First-principles data

DFT (PBE) predicts that ordered Hf3Zr0.5Ti0.5CN3 [Pm] has a formation enthalpy of -1.52 eV per atom.
DFT (PBE) gives the (100) surface of MoGeSi [I4mm] (4.9 Å film) a WF of 4.75 eV.
DFT (PBEsol) predicts that a Cl-on-S substitution in a sheet of SnHfS2Se2 (Cl doping level: 8.33%) (remark: doubtful) has a WF of 5.73 eV.
PET-OMAD-S (machine-learned potential) gives a neutral Zn antisite on the Si site in kesterite ZnCu2SiSe4 (vs. pure elements, 32 atoms/cell) an energy of formation of 0.32 eV.
DFT (PBE) gives the L10 GaMn(110) surface [P4/mmm] (film 9.6 angstroms in thickness) a DOS within ~0.2 eV of E_F of 0.677 states/eV per atom, a DOS spin polarization near E_F of -11.81 % and a largest on-site spin moment of 3.152 μ_B.
MACE-MPA-0 (machine-learned potential) predicts that moganite (SiO2) [C2/c] has a formation enthalpy of -2.97 eV per atom. Experiment gives SiO2 (low quartz (α-quartz), P3121) a formation enthalpy of -910.9 kJ/mol (298 K).
r2SCAN meta-GGA predicts that a B-on-C substitution (site 7 of 8) in ordered Sn0.125Si0.875C [R3m] (B doping level: 3.12%) (remark: doubtful) has a net magnetic moment of the simulation cell (spin only) of 0.250 μ_B and a largest on-site spin moment of 0.044 μ_B.
DFT (PBEsol) gives the ferroelectric NaNO2(010) surface (film 13.7 angstroms in thickness) a computed energy band gap of 1.91 eV. As measured, bulk NaNO2 (Imm2) has an optical gap of 3.22 eV (77 K, optical absorption onset).
r2SCAN meta-GGA gives the ordered ZnS0.25Se0.75(11-20) surface [R3m] (film 7.9 angstroms in thickness) an electron affinity χ of 3.45 eV.
DFT (PBEsol) predicts that ordered Hf0.5Ti0.5O2 [P2/c] has a computed smallest valence-to-conduction band gap at the same k-point of 3.079 eV.
PBE+D3(BJ) gives the AlGa2As3(11-20) surface [P3m1] (film 8.1 angstroms in thickness) an electron affinity χ of 3.99 eV.
DFT (PBE) gives the (010) surface of ScAlGaN3 [C2/c] (13.9 Å film) an electron affinity χ of 2.74 eV.
DFT (PBE) gives a neutral Pt antisite on the Si site in tetragonal Pt2Si (cell size N_atoms = 24) a DOS within ~0.4 eV of E_F of 0.404 states/eV per atom.
PET-MAD-S 1.6 (machine-learned potential) predicts that ordered Sn0.3Ge0.3Si0.4 [Cm] has a cell volume per atom of 25.2 Å3/atom.
DFT (PBEsol) predicts that a neutral In-on-Sc antisite (site 1 of 2) in YScInN3 [P3m1] (36-atom cell) has an average outward breathing displacement of the defect's nearest neighbours of 0.062 Å and a maximum change in position of a host atom of 0.086 Å.
PBE+D4 gives the ordered Cd0.25Hg0.5Zn0.25S(010) surface [Cm] (film 4.1 angstroms in thickness) an ionization potential of 5.88 eV.
MACE-MPA-0 (machine-learned potential) predicts that the ordered Cd0.25Zn0.75O(11-20) surface [P3m1] (film 8.4 angstroms in thickness) has a surface energy γ of 0.71 J m-2.
DFT (PBE) predicts that the (11-20) surface of BaCu2Ga [R-3m] (6.5 Å film) has a DOS within ~0.2 eV of E_F of 0.764 states/eV per atom.
PBE+D3(BJ) gives ordered H2Mg0.5Zn0.5O2 [C2/m] an isotropic shear modulus μ (Hill approximation) of 37.46 GPa, a modulus of elasticity (Hill average) of 92.06 GPa, a highest phonon frequency at q = 0 for the cell used in the calculation of 3707 1/cm, a mixing energy relative to H2ZnO2 and H2MgO2 in the P-3m1 structure of -1.520 meV atom⁻¹ and a ν_H of 0.229.
PBE+D4 gives a neutral vacant Ca site (4-fold site) in Ca2AsCl [P3m1] (36-atom supercell, +1.5% in-plane biaxial strain, (0001)-oriented in the ordered crystal's frame) a largest on-site spin moment of 0.515 μ_B.
PBE+D3(BJ) predicts that a neutral vacant S site in TiS2 [P-3m1] (cell size N_atoms = 27) has an average outward breathing displacement of the defect's nearest neighbours of 0.291 Å and a maximum change in position of a host atom of 0.291 Å.
HSE06@PBE predicts that the 3C-SiC(110) surface (d_slab = 15.4 Å, hydrogen termination) has an ionization potential of 5.67 eV.
r2SCAN meta-GGA predicts that a neutral Pt vacancy (next to 8 Al, 5 Pt and 1 Ru) in Ru2Pt2NiAl5 [P4mm] (40-atom cell) has a DOS within ~0.4 eV of E_F of 0.391 states/eV per atom.
DFT (PBE) predicts that In [Im-3m] (remark: doubtful) has a DOS within ~0.4 eV of E_F of 0.555 states/eV per atom.